S4SnTi (space group I-4) / PET-OMAD-S (machine-learned potential) (remark: without LO-TO splitting) / ω_max(Γ) 419 cm^-1
gallium tantalate (space group I4_1/amd) / r2SCAN / electron band mass 1.71 m0
IrO4Ta (space group Cmmm) / PBE / ρ_calc 10.45 g/cm3 / mean NN distance 2.018 Å / a 6.595 Å / b 6.672 Å / unit cell dimension c 3.159 Å / average of the 6 shortest interatomic distances from the Ir site 2.049 Å
LaSb2Te2Y (space group P4mm) / PBE / computed bandgap 0.00 eV
PtS4Sn (space group P2/m), +2% equibiaxial strain in (001), other strain components zero / PET-OMAD-S+D3(BJ) (machine-learned potential) / strain energy E_s 6.540 meV atom⁻¹ / average in-plane stress (tensile positive) 2.661 GPa
In2AuSb3 (space group Imm2) / PBE / heat of formation 0.01 eV atom⁻¹
AlIn5Li6 (space group P3m1) / PBE / ρ_calc 4.534 g/cm3 / mean NN distance 2.883 Å / a 4.815 Å / unit cell dimension c 11.72 Å / average of the 8 shortest interatomic distances from the Al site 2.905 Å
C2GaV (space group R3m) / AM05 / electron band mass 0.56 m0
Ga4Mn (space group Im-3m), uniaxial [110] strain of -3%, laterally clamped / PBE / max. atomic spin moment m_s 1.110 Bohr magnetons / strain energy E_s 9.087 meV atom⁻¹ / uniaxial stress (tension positive) -5.664 GPa [experiment: Ga4Mn (Im-3m): ordered moment 0.8 μB (for Mn, at 1.5 K, by neutron powder diffraction, on a polycrystal)]
4H-carbon / GW (G0W0@PBE) / computed min. direct gap 7.029 eV [experiment: C (diamond, Fd-3m): smallest direct gap 7.4 eV (298 K)]
NbV2MoO6 (space group R3) / PW91 (remark: doubtful) / net magnetic moment μ 0.29 μB per atom
Cd2ZnSeTe2 (space group P3m1) / revPBE+D3(BJ) / frequency of the lowest Γ-point optical mode (negative values denote imaginary frequencies) 14.50 cm^-1
BaBiBrO2 (space group I4mm), +1% [110] uniaxial strain / PBEsol+D3(BJ) / computed min. direct gap 1.931 eV
γ-tungsten trioxide, -2.4% [100] uniaxial strain / PBE / a 7.547 Å / b 7.616 Å / ρ_calc 6.787 g/cm3 / mean NN distance 1.813 Å / distance from oxygen to the closest atom in its first coordination shell 1.778 Å [experiment: WO3 (monoclinic, P21/c): a = 7.297, b = 7.528, c = 7.68 Å (powder, P21/n setting, XRD Rietveld refinement, on the paper's own axes); unstrained WO3 (P21/c): density 7.16 g/cm³ (specific gravity)]
C6HfMo3Ta2 (space group Pm), strained +3.6% in shear between [001] and [010] / PBEsol / mean NN distance 2.146 Å / distance from tantalum to the closest atom in its first coordination shell 2.141 Å / maximum first-shell Ta–neighbour separation r_max 2.264 Å
PdNi3GeSi3 (space group Pm), +2% biaxial strain in the (100) plane, other dimensions held / PBEsol / near-Fermi-level density of states (DOS, window half-width ≈ 0.2 eV) 0.294 states/eV per atom / strain energy E_s 11.46 meV atom⁻¹ / average in-plane stress (tensile positive) 6.774 GPa
Co2CuNi (space group Imm2) / EAM (force field) / frequency of the lowest Γ-point optical mode (negative values denote imaginary frequencies) 127.2 cm^-1
Ag11CuSn4 (space group Amm2), +2.4% biaxial strain in the (001) plane, other dimensions held / PBE / near-Fermi-level density of states (DOS, window half-width ≈ 0.4 eV) 0.284 states/eV per atom / strain energy E_s 10.41 meV atom⁻¹ / average in-plane stress (tensile positive) 3.474 GPa
ZrSnS4, sheet / PBE / VBM depth below vacuum 6.48 eV
InSe (space group P63/mmc), on the lattice of InTe / MS2 / near-Fermi-level density of states (DOS, window half-width ≈ 0.2 eV) 0.448 states/eV per atom
O5SiZn3 (space group P4/nmm), biaxially strained by +0.5% in the (001) plane / LDA (remark: doubtful) / hole conductivity effective mass (directional harmonic mean) 1.421 m0
potassium zinc fluoride fluoroperovskite, uniaxial [001] strain of -2.4%, laterally clamped / MACE-MPA-0 (machine-learned potential) / strain energy E_s 3.079 meV atom⁻¹ / uniaxial stress (tension positive) -3.017 GPa
Cu2O4SnZn (space group P-3m1), biaxially strained by +2.25% in the (0001) plane / SevenNet-0 (machine-learned potential) / mean atomic volume 14.1 A^3/atom
Si3GeSn2 (space group Cm), -2.25% uniaxial strain along [001], other dimensions held / MACE-MPA-0 (machine-learned potential) / strain energy E_s 4.459 meV atom⁻¹ / uniaxial stress (tension positive) -2.556 GPa